Simulation summary

* B6 Ni23 in Fm-3m: optB88-vdW//rev-vdW-DF2 (remark: only collinear orders in a small cell were searched) net magnetisation per formula unit 1.47 Bohr magnetons, max. atomic moment 0.32 Bohr magnetons
* molybdenum pentafluoride (MoF5) in C2/m: r²SCAN+rVV10//rev-vdW-DF2 (remark: has imaginary modes; open d shells are described poorly without a U; only collinear orders in a small cell were searched) net magnetisation per formula unit 0.00 Bohr magnetons, max. atomic moment 0.78 Bohr magnetons
* Co2P in Pnma: r²SCAN+rVV10//rev-vdW-DF2 (remark: only collinear orders in a small cell were searched) net magnetisation per formula unit 0.00 Bohr magnetons, max. atomic moment 1.16 Bohr magnetons
* Co3O4 in Fd-3m: optB88-vdW//rev-vdW-DF2 (remark: open d shells are described poorly without a U; only collinear orders in a small cell were searched) net magnetisation per formula unit 0.00 Bohr magnetons, max. atomic moment 2.29 Bohr magnetons [experiment: ordered moment = 3.26 μB (spinel, powder, for Co, 4.2 K, neutron diffraction)]